Computed values

[PET-MAD-S 1.6 (machine-learned potential)] trigonal Al2BeCSi in No. 156, at 3 gigapascals: volume = 14.1 Å3/atom
[r²SCAN] TaNbRu5Pt in Pmm2: density of states within about 0.2 eV of the Fermi energy = 0.910 states/eV per atom
[r²SCAN] Rh3Si2Se2 in R-3m: minimum optical phonon frequency ω_min at the Γ point (imaginary modes negative) = -96.56 cm⁻¹
[PBEsol] CoFe in Pm-3m, -1% uniaxial strain along [111]: magnetization M = 2.21 Bohr magnetons per atom [measured: unstrained CoFe (CsCl type (B2), Pm-3m): saturation moment per atom 2.35 μB (atomically ordered)]
[PBE+U] orthorhombic Fe2SiO5 in No. 36: E_form = -2.14 eV/atom
[PBE] trigonal Al2YN3 in No. 164: minimum optical phonon frequency ω_min at the Γ point (imaginary modes negative) = 132.8 cm⁻¹, mean electronic dielectric constant ε_∞ = 7.622, direction-averaged n(0) = 2.761
[HSE06@PBE] hexagonal sodium sulfide in No. 194: calculated minimum vertical band gap = 2.646 eV
[PBE] Al6SiGe in P-6m2, +1.5% uniaxial strain along [1-100]: volume = 16.8 Å3/atom
[MACE-MPA-0 (machine-learned potential)] diamond-cubic germanium in No. 227: Voigt–Reuss–Hill shear modulus = 42.40 GPa, VRH-averaged elastic modulus E = 106.7 GPa, c11 = 112.2 GPa, c12 = 53.99 GPa, c44 = 54.55 GPa, Hill-averaged Poisson ratio = 0.258 [measured: shear modulus 54.8 GPa, Young's modulus 136 GPa (diamond, isotropic polycrystal average), C11 129 GPa (single crystal, 300 K), C12 48.23 GPa (single crystal, 298 K), C44 67.1 GPa (at room temperature, by ultrasonic waves, on a single crystal), Poisson's ratio 0.278 (diamond cubic, 125 to 375 K)]
[MACE-MPA-0 (machine-learned potential)] monoclinic niobium diantimonide in No. 12, ε_biax = -1.6% in the (010) plane: strain energy E_s = 7.226 meV/atom, average in-plane normal stress (+ tensile, − compressive) = -3.269 GPa
[PBE] tetragonal NiFe2Ru in No. 123, at 20 gigapascals: density of states within about 0.2 eV of the Fermi energy = 1.087 states/eV per atom, spin polarization near the Fermi level = -5.49 %, maximum spin magnetic moment on a single atom = 2.136 Bohr magnetons
[PET-OMat-S (machine-learned potential)] cubic ordered Sn0.375Ge0.625 in No. 215: volume = 28.5 Å3/atom
[PBE] Li3Bi in P63/mmc: c33 = 65.14 GPa, c44 = 13.65 GPa, Hill-averaged Poisson ratio = 0.178, longitudinal wave speed c_L in a polycrystal = 3.439 km s⁻¹, isotropic aggregate V_S = 2.153 km s⁻¹, elastic Debye temperature θ_D = 255.3 K
[PBEsol] ScNbInC in P-6m2: E_form = -0.62 eV/atom
[GW (G0W0 from PBE)] 2H-tungsten diselenide, +1% biaxial strain in (0001), no Poisson relaxation (remark: doubtful): calculated band gap = 1.24 eV [measured: WSe2 (P63/mmc): band gap 1.2 eV (n-type)]
[RPBE] tetragonal Ba2LiRbCl6 in No. 123, at 3 gigapascals (remark: doubtful): reciprocal of the direction-averaged inverse hole effective mass = 4.591 mₑ
[LDA] trigonal Mg3S2Se in No. 164: calculated minimum vertical band gap = 2.905 eV
[r²SCANh] BaCaTi2O6 in I-42m: calculated band gap = 3.23 eV
[PW91] hexagonal TlCuO2 in No. 194, at 12 gigapascals (remark: doubtful: it includes the strain energy of another functional's geometry): relative enthalpy ΔH vs. the P4/mmm polymorph = 73.66 meV/atom
[r²SCAN] orthorhombic Co2CaO4 in No. 62, +1% uniaxial deformation along [100]: volume = 9.4 Å3/atom
[PBE] cubic Zr4C3N in No. 221: density of states within about 0.2 eV of the Fermi energy = 0.199 states/eV per atom, Voigt–Reuss–Hill shear modulus = 173.3 GPa, VRH-averaged elastic modulus E = 415.7 GPa, c11 = 482.8 GPa, c12 = 104.5 GPa, c44 = 163.4 GPa
[GFN1-xTB (tight binding)] trigonal MoW3S7Se in No. 156, uniaxially strained by -1.5% along [1-100], zero transverse strain: reciprocal of the direction-averaged inverse hole effective mass = 0.777 mₑ, strain energy E_s = 2.390 meV/atom, longitudinal stress in uniaxial tension (+) or compression (−) = -2.992 GPa
[MACE-MPA-0+D3(BJ) (machine-learned potential)] tetragonal B2AsSb in No. 115, ε_biax = +1% in the (001) plane: strain energy E_s = 1.664 meV/atom, average in-plane normal stress (+ tensile, − compressive) = 1.663 GPa
[PBE+D3(BJ)] BeZnSeTe in P3m1, +1.5% biaxial strain in the (0001) plane: strain energy E_s = 3.736 meV/atom, average in-plane normal stress (+ tensile, − compressive) = 1.959 GPa
[CHGNet 0.3.0 (machine-learned potential)] Cr4MnFeB4 in P4/m, +1.5% uniaxial strain along [001]: volume = 8.8 Å3/atom
[PBEsol] rhombohedral Zn17Ce2 in No. 166 (remark: doubtful): density of states within about 0.4 eV of the Fermi energy = 0.834 states/eV per atom, spin polarization near the Fermi level = 49.00 %
[mBJ] CdZnS2 in P3m1, +2.4% biaxial strain in the (10-10) plane: m_e* = 0.30 mₑ
[SCAN] tetragonal SnCuO2 in No. 99: density of states within about 0.2 eV of the Fermi energy = 0.399 states/eV per atom, ⟨v_F⟩ = 3.629 10⁵ m/s
[PBE] Pd3Co3GeSi2 in P-6: crystal density = 8.824 g/cc, mean distance to the closest neighbouring atom = 2.385 angstrom, a-axis lattice constant = 6.116 angstrom, unit-cell parameter c = 3.629 angstrom, ⟨d_NN⟩ (Co site, 4-fold coordination) = 2.355 angstrom
[LDA] orthorhombic CdPbCs2Br6 in No. 25, uniaxially strained by +2.4% along [010], zero transverse strain: strain energy E_s = 3.183 meV/atom, longitudinal stress in uniaxial tension (+) or compression (−) = 1.220 GPa
[MACE-MPA-0 (machine-learned potential)] trigonal NiPtCo in No. 156: minimum optical phonon frequency ω_min at the Γ point (imaginary modes negative) = 89.00 cm⁻¹
[PBE] MgMo4Al in C2/m, +1.2% biaxial strain in the (001) plane: density of states within about 0.2 eV of the Fermi energy = 0.777 states/eV per atom